Calculated properties

- cubic PbCaTl₂Br₆ (Fm3̄m): B3LYP volume per atom 41 Å3/atom
- C2H6Hg2O6Se2 (C2/c), at 6 GPa: rVV10 electron effective mass 0.44 mₑ
- rhombohedral CuLaPO (R3̄m): MACE-MPA-0 (machine-learned potential) G_H 47.40 GPa, VRH-averaged elastic modulus E 124.8 GPa, C11 174.1 GPa, C12 85.92 GPa, C13 74.90 GPa, C33 200.8 GPa
- orthorhombic ordered NaIn₀.₅Ga₀.₅S₂ (Amm2): HSE06 electron effective mass 0.25 mₑ
- rhombohedral Cu₃Ag₂ (R3̄m), on the lattice of Rh2Cu3: HSEsol DOS near E_F (about ±0.2 eV) 0.216 states/eV per atom
- monoclinic ordered Sn₁.₅SiGe₀.₅N₄ (Cm), at 10 GPa: LAK m_h* (harmonic average over directions) 0.749 mₑ
- Cu3Ga2Sn (Amm2): PET-OMAD-S (machine-learned potential) ΔH_f 0.0 eV/atom
- trigonal Ti₂N₂Se (P3̄m1), on the lattice of Ti2N2S: HSE06 calculated band gap 0.0 eV
- orthorhombic ordered Mg₀.₄Cd₀.₄Zn₀.₂Te (Imm2): PBEsol electron effective mass 0.11 mₑ
- MgHfF6 (P-31c): PBEsol (remark: doubtful) electron effective mass 4.89 mₑ
- UCo3 (R-3m), +1.5% biaxial strain in the (0001) plane: r²SCAN-L DOS near E_F (about ±0.4 eV) 1.626 states/eV per atom
- WMn2InB4 (Pmmm): PBEsol (remark: without LO-TO splitting) top zone-centre optical mode 881 cm-1
- Pb2GaNbO6 (Fm-3m): PBEsol ΔH_f -2.0 eV/atom
- tetragonal Ir₉FeV₂ (P4/mmm): PBEsol (remark: not the ground state) DOS near E_F (about ±0.4 eV) 0.770 states/eV per atom, spin polarisation in the vicinity of the Fermi level 3.72 %, G_H 219.4 GPa, VRH-averaged elastic modulus E 541.9 GPa, C11 555.2 GPa, C12 234.1 GPa
- trigonal Sn₂FeBa₃O₉ (P3̄m1), at 2.5 GPa: LDA+U DOS near E_F (about ±0.4 eV) 0.326 states/eV per atom, spin polarisation in the vicinity of the Fermi level 27.52 %, maximum site-projected spin moment 3.818 Bohr magnetons
- zinc-blende GaN (F4̄3m), -1.6% uniaxial strain along [110]: HSE06 volume per atom 11 Å3/atom; vs experimental value: unstrained GaN (P63mc): volume = 11.52 Å³/atom (diffraction)
- Nb3W5 (Im-3m): r²SCAN+D3(BJ)-ATM calculated band gap 0.0 eV
- orthorhombic Ni₃Co₄Pt (Pmm2): HISS (remark: doubtful: the cells may be in different spin or electronic states, so their differences needn't come from the stated change) magnetization M 1.3 μB/atom
- GaAlSe2 (P-6m2): r²SCAN+D3(BJ) calculated minimum direct band gap 1.864 eV
- hexagonal Be₃N₂ (P6₃/mmc), +1.5% biaxial strain in the (0001) plane: PBEsol electron effective mass 0.34 mₑ
- tetragonal InRuTaSc (P4mm): PBEsol DOS near E_F (about ±0.2 eV) 0.764 states/eV per atom, mean carrier speed at the Fermi energy 2.382 10⁵ m/s
- Mg3Hg3Se2Te4 (P3m1): PBEsol K_0 41 GPa
- trigonal NbW₂S₅Te (P3m1): HSE06+D3(BJ) calculated band gap 0.0 eV
- orthorhombic Au₂V (Cmcm), +1.2% biaxial strain in the (010) plane: HSE06 calculated band gap 0.0 eV